Computed values

| Compound | Space group | System | experiment | Functional | Mean atomic volume [Å^3/atom] |
|---|---|---|---|---|---|
| Li2BaSi4 (lithium barium silicide) | Ima2 | - | - | r2SCAN+D4 | 23 |
| Hf2TiMoSi2 (hafnium titanium molybdenum silicide) | P21/m | - | - | DFT (PBE) | 17 |
| sphalerite-type cadmium(II) telluride | - | -3% (001) biaxial strain | unstrained CdTe (F-43m): volume = 34.01 Å³/atom (diffraction) | DFT (PBEsol) | 33 |
| Ba2LaRuO6 (barium lanthanum ruthenium oxide) | P-1 | +2% uniaxial deformation along [100] | unstrained Ba2LaRuO6 (P-1): volume = 15.59 Å³/atom (diffraction) | LAK | 16 |
| titanium(IV) oxide(B) | C2/m | - | TiO2 (P42/mnm): volume = 10.39 Å³/atom (300 K, diffraction) | DFT (PBEsol) | 12 |
| C1 N2 Zr3 | P-3m1 | - | - | SCAN | 12 |
| Cs2TlScBr6 (cesium thallium scandium bromide) | Fm-3m | - | - | PET-OMAD-S (machine-learned potential) | 38 |
| Mg2Zn3S5 | R3m | +1.5% biaxial strain in the (0001) plane | - | PET-MAD-S 1.6+D3(BJ) (machine-learned potential) | 21 |